DFT results

crystal & symmetry & case & theory & remark & result & experiment \\
\hline
rhombohedral GaInSe$_{3}$ & R-3, No. 148 & - & PBE & doubtful & density of states within about 0.2 eV of the Fermi level 0.033 states/eV per atom & - \\
Ru2Rh3CoAl6 & Pmmm & -1% uniaxial strain along [001] & MACE-MPA-0 (machine-learned potential) & - & volume 13 Å³/atom & - \\
cubic ordered Zn$_{0.5}$Cd$_{0.5}$Sc$_{2}$O$_{4}$ & F-43m, No. 216 & - & MACE-MPA-0 (machine-learned potential) & - & formation energy -3.0 eV/atom & - \\
tetragonal MoVZn$_{6}$ & P4/mmm, No. 123 & (100) biaxial strain, ε = +0.8% & PBE & - & density of states within about 0.2 eV of the Fermi level 0.313 states/eV per atom & - \\
rhombohedral ordered Sn$_{0.5}$Ge$_{0.5}$S$_{0.25}$Se$_{0.75}$ & R-3m, No. 166 & (0001) biaxial strain, ε = +0.8% & LDA & - & computed band gap 0.0 eV & - \\
tetragonal ordered Ba$_{0.5}$Ca$_{0.5}$WO$_{4}$ & I-4, No. 82 & at the lattice parameters of BaSrW$_{2}$O$_{8}$ & HSE06@PBE & - & computed smallest direct gap 6.035 eV & - \\
trigonal Nb$_{3}$O$_{9}$Pb$_{2}$Sn & P-3m1, No. 164 & - & r2SCAN & - & lattice constant a 5.748 Å; lattice constant c 6.983 Å; density 7.944 g/cm³; mean distance to the nearest neighbour 2.191 Å & - \\
tetragonal NRu$_{2}$ & P4$_{2}$/mnm, No. 136 & - & rSCAN & - & density of states within about 0.2 eV of the Fermi level 0.854 states/eV per atom & - \\
PbFCl-type BaClF & - & under 3 GPa pressure & PBEsol & - & volume 21 Å³/atom & BaClF (P4/nmm) at ambient pressure: volume 23.25 Å³/atom (diffraction) \\
rhombohedral S$_{8}$Sn$_{3}$Zr & R-3m, No. 166 & - & HSE06@PBE & - & computed band gap 1.5 eV & - \\
tetragonal CdCuGe$_{2}$O$_{4}$ & P4mm, No. 99 & under 1 GPa pressure & rev-vdW-DF2 & - & density of states within about 0.2 eV of the Fermi level 0.143 states/eV per atom & - \\
orthorhombic O$_{6}$PbSrTi$_{2}$ & Pmm2, No. 25 & +3% [001]/[100] shear strain & HSEsol & - & computed smallest direct gap 3.552 eV & - \\
TaNb2C3 & C2/m & - & PBEsol & - & computed band gap 0.0 eV & - \\
cubic CaCdPd$_{2}$ & Fm-3m, No. 225 & - & PBEsol & - & density of states within about 0.2 eV of the Fermi level 0.446 states/eV per atom; mean Fermi velocity 6.879 10⁵ m/s; elastic constant C11 86.76 GPa; elastic constant C12 95.99 GPa; elastic constant C44 49.37 GPa & - \\
monoclinic HfO$_{6}$SiSn & P2, No. 3 & +1.5% [010] uniaxial strain & LDA & doubtful & hole mass (harmonic mean over directions) 2.748 m_e & - \\
orthorhombic As$_{2}$Ga$_{3}$P & Imm2, No. 44 & -2.25% [001] uniaxial strain & PBE & - & energy relative to the unstrained cell 2.870 meV/atom; uniaxial stress, positive in tension -1.763 GPa & - \\
monoclinic GeNi$_{3}$Pd$_{3}$Si$_{2}$ & Pm, No. 6 & - & PET-OMat-S (machine-learned potential) & - & lowest optical phonon at the zone centre (negative if imaginary) 88.69 cm⁻¹ & - \\
orthorhombic ordered Ga$_{1.5}$Al$_{0.5}$BN$_{3}$ & Amm2, No. 38 & - & vdW-DF-cx & - & volume 12 Å³/atom & - \\
CaPbHf2O6 & Amm2 & at 10 GPa & HSE06@PBE & - & computed band gap 4.1 eV & - \\
rhombohedral AgNaO$_{6}$Ta$_{2}$ & R3, No. 146 & - & PBEsol & - & mean electron effective mass 0.45 m_e & - \\
Pb4S3Se & C2/m & - & PBE & - & volume 28 Å³/atom & - \\
vanadium pentoxide & - & freestanding sheet, under an in-plane biaxial strain of -0.75% & PBE & - & mean distance to the nearest neighbour 1.699 Å; height between the outermost atoms 7.166 Å; shortest distance from V to its first shell of neighbours 1.574 Å & - \\
MgGeZn2O4 & Cm & on the lattice of MgCdZn2O4 & PBE & - & mean distance to the nearest neighbour 2.001 Å; mean distance from the Ge site to its 4 nearest neighbours 2.215 Å & - \\
rhombohedral AsBiSeTe$_{2}$ & R3m, No. 160 & - & GW (G0W0@PBE) & doubtful: the gap is so narrow that the bands may be crossed or inverted & computed smallest direct gap 0.064 eV & - \\